Simulation summary

When AgBr (Fm-3m) is measured, the band gap is 2.5 eV (powder, UV-vis diffuse reflectance). We ran GGA-PBEsol on rock-salt AgBr (space group Fm3̄m) and found that its theoretical band-gap energy is 0.48 eV.
When Ge3C (space group P63mc) is calculated with LDA, the mean density of states in a window of roughly ±0.4 eV centred on EF is 0.162 states/eV per atom.
As measured, TaC (phase not stated) has a mean surface energy of 1.29 J/m² (1373 K). When the (001) surface of rock-salt TaC (space group Fm-3m) (13.4 Å film) is calculated with GGA-PBE, the surface energy is 1.44 J/m².
We ran PET-OMat-S (machine-learned potential) on Zr3CN (space group R3c) and found that its isotropic shear modulus μ (Hill approximation) is 95.32 GPa, its Hill-averaged Young's modulus is 242.2 GPa, its stiffness matrix element C11 is 299.9 GPa, its stiffness matrix element C12 is 115.5 GPa, its stiffness matrix element C13 is 107.8 GPa and its stiffness matrix element C33 is 320.9 GPa.